We ran r2SCAN meta-GGA on AlPd3Ca3 in Cmcm, no. 63 and found that its volume is 22.3 Å³ per atom.

When Zr3Sm2O9 in P-1, no. 2 is calculated with HSE06 hybrid DFT (remark: 4f levels left out), the calculated band gap is 5.26 eV.

When NiCo3Fe4 in Im-3m, no. 229 is calculated with r2SCAN meta-GGA, the density is 8.38 g/cm³, the energy above competing phases is 43 meV/atom, the cohesive energy is 4.83 eV/atom and the states at Fermi level is 0.77 per eV per atom.

We ran r2SCAN meta-GGA on Ti4LaSr3N8 in P4mm, no. 99 and found that its magnetic moment is 0.00 μB per atom.

When RuCoSi2 in P21, no. 4 is calculated with r2SCAN meta-GGA, the formation energy is -0.56 eV per atom.

We ran r2SCAN with the coupling to phonons on In3S4 in C2/m and found that its Sommerfeld coefficient γ in r2SCAN is 4.44 mJ/(mol K²).

We ran r2SCAN+rVV10 on Mg3Li2Ge2Te6 in R-3m, no. 166 (remark: without LO-TO splitting) and found that its highest zone-center phonon is 342 cm⁻¹.

When diplatinum silicide (Pt2Si) in Fm-3m, no. 225 is calculated with a learned potential, on a structure that the potential relaxed and DFT didn't, the volume by a learned potential, on a structure that it relaxed and DFT didn't is 15.09 Å³ per atom, the formation energy by a learned potential, on a structure that it relaxed and DFT didn't is -0.653 eV per atom and the energy above rivals by a learned potential, on a structure that it relaxed and DFT didn't is -67 meV per atom. In the lab, Pt2Si (I4/mmm) shows a formation enthalpy of -213.4 kJ/mol. In the lab, Pt2Si (I4/mmm) shows a volume of 15.49 Å³/atom (diffraction).

We ran r2SCAN meta-GGA on Cs4RbSiBiAs2 (10-1) in P21/m, no. 11 and found that its ionization energy is 1.70 eV.

We ran r2SCAN meta-GGA on Ca2MgC3O9 in P31c, no. 159 and found that its formation energy is -2.35 eV per atom.

When SnKSb in P63mc, no. 186 (temperature: 600, bands: hse06, carriers: electrons, doping: 19) is calculated with phonons at Γ and the response to a field (r2SCAN), the static permittivity, as AMSET was given it is 13.2 and the polar phonon's effective energy is 15 meV.

When IrMg3O6 in R-3, no. 148 is calculated with r2SCAN meta-GGA, the shear modulus is 70 GPa and the Young's modulus is 180 GPa.

When La4RhH12 in Im-3m is calculated with r2SCAN meta-GGA, the largest atomic moment is 0.50 μB, the magnetisation is 0.00 T, the size of the spin polarisation at Fermi level is 0.00 % and the lead of parallel spins over the best other order is -15.2 meV per magnetic atom.

When Ga2TeSe2 in Pmmn, no. 59 is calculated with HSE06+D3, the calculated least direct gap is 0.74 eV, the calculated band gap with spin-orbit coupling is 0.53 eV, the density is 5.41 g/cm³ and the energy above competing phases is 61 meV/atom.

When Ta7Cu6LuO22 in C2, no. 5 (temperature: 300) is calculated with Boltzmann equation in r2SCAN, the mean lattice thermal conductivity at 300 K by the Boltzmann equation in r2SCAN is 2.01 W/(m K), the lattice thermal conductivity in its worst direction at 300 K by the Boltzmann equation in r2SCAN is 1.90 W/(m K), the ratio of the best direction's lattice thermal conductivity to the worst's at 300 K by the Boltzmann equation in r2SCAN is 1.16, the mean width of the phonons, as a share of their frequency, at 300 K by the Boltzmann equation in r2SCAN is 3.02 % and the share of the lattice thermal conductivity that is tunnelling between modes at 300 K by the Boltzmann equation in r2SCAN is 37.10 %.

We ran r2SCAN+rVV10, from the Fermi surface on BiSb2Te in R3m, no. 160 and found that its mean plasma frequency is 8.80 eV.